Calculations on GeSi2N4 (Pm) (+1.6% biaxial strain in the (001) plane, other dimensions held) with PBE yield a computed band gap of 3.17 eV. Calculations on BN (F-43m) with HSE06@PBE yield a computed band gap of 5.87 eV. As measured, it has a band gap of 6.4 eV (zincblende, 300 K, indirect). Calculations on monoclinic Y2GeSiO7 (C2/m) (-2% [100] uniaxial strain) with HSE06@PBE yield a computed band gap of 6.29 eV. Calculations on MnIn2O4 (Fd-3m) (+1.5% biaxial strain in the (001) plane, other dimensions held) with PBE yield a computed band gap of 0.19 eV. With HSE06, we obtain for tetragonal In4Ga2Sb3As3 (P-4m2) a computed band gap of 0.00 eV. Calculations on cubic Ba4Zr3SnO12 (Im-3m) with HSE06@PBE yield a computed band gap of 5.69 eV. Calculations on cubic BaLaTi2O6 (Fm-3m) (+2.25% shear deformation between [001] and [110]) with PBE yield a computed band gap of 0.00 eV. With GW (G₀W₀@PBE), we obtain for monoclinic TiGeN2O (Cc) (+1.5% shear deformation between [001] and [100]) a computed band gap of 4.35 eV. Calculations on hexagonal W3ReSe8 (P-6m2) with PBE+D3(BJ) yield a computed band gap of 0.00 eV. With PBE0, we obtain for BaPbHf2O6 (Amm2) a computed band gap of 5.89 eV. Calculations on tetragonal SrY2Si2 (P4mm) (+2% [001] uniaxial strain) with r2SCAN yield a computed band gap of 0.29 eV. With rev-vdW-DF2, we obtain for cubic K2SiF6 (Fm-3m) a computed band gap of 7.52 eV. As measured, it has an optical gap of 9.6 eV (powder, 7.3 K, exciton peak in synchrotron VUV luminescence excitation spectrum). Calculations on huntite-type LaFe3B4O12 ((0001) plane strained biaxially by +0.75%) with HSE06 (remark: not the ground state) yield a computed band gap of 3.35 eV. With PBEsol, we obtain for NbVN2 (Pmm2) a computed band gap of 0.00 eV. With HSE06@PBE, we obtain for trigonal CdZnS2 (P3m1) ((11-20) plane strained biaxially by -3%) a computed band gap of 2.48 eV. Calculations on a free-standing 2D crystal of ZrS2 with PW91 yield a computed band gap of 1.19 eV. Calculations on VRu2NiSi4 (Pm) (on the lattice of HfRu2NiSi4) with WC yield a computed band gap of 0.00 eV. With HSE06, we obtain for a sheet of HfZrSnSe6 a computed band gap of 0.77 eV. With r2SCAN, we obtain for tetragonal MgSn3Cd2O6 (P4mm) (under 1.5 GPa) a computed band gap of 0.35 eV. Calculations on LiGaSiO4 (C2/m) with HSE06 yield a computed band gap of 5.53 eV. With GW (G₀W₀@PBE), we obtain for fluorite TiO2 (Fm-3m) a computed band gap of 2.23 eV. When TiO2 (phase not stated) is measured, the band gap is 3.0 eV (298 K). With GW (G₀W₀@PBE), we obtain for SrMgFeH6 (F-43m) (on the lattice of CaMgFeH6) a computed band gap of 2.55 eV. With mBJ, we obtain for SnSi2 (I-4m2) (-0.8% biaxial strain in the (110) plane) a computed band gap of 0.76 eV. Calculations on SrSnO2 (P21/m) with rev-vdW-DF2 yield a computed band gap of 1.68 eV. Calculations on rhombohedral CaZnO2 (R-3m) (under 12 GPa) with HSEsol yield a computed band gap of 4.99 eV. With HSE06@PBE, we obtain for rhombohedral ZrSiC2 (R3m) (-0.8% [0001] uniaxial strain) a computed band gap of 1.82 eV. With PBE, we obtain for MnFe2Co (Pmmm) (-2.25% uniaxial strain along [100]) a computed band gap of 0.00 eV. Calculations on rocksalt BaS (-1% [110] uniaxial strain) with B3LYP yield a computed band gap of 3.57 eV. In the lab, unstrained BaS (rock salt, Fm-3m) shows a band gap of 3.8 eV (indirect). With PBE+D3(BJ), we obtain for monoclinic WNbS3Se (Pm) a computed band gap of 0.00 eV. With LDA, we obtain for rhombohedral GaVGe2 (R3m) a computed band gap of 0.00 eV. Calculations on trigonal TaMoS2Se2 (P3m1) with LAK yield a computed band gap of 0.00 eV. Calculations on rhombohedral PbSnSSe (R3m) with GW (G₀W₀@PBEsol) (remark: doubtful: the step to a band edge, which was taken from another method's bands, may not hold here) yield a computed band gap of 0.00 eV.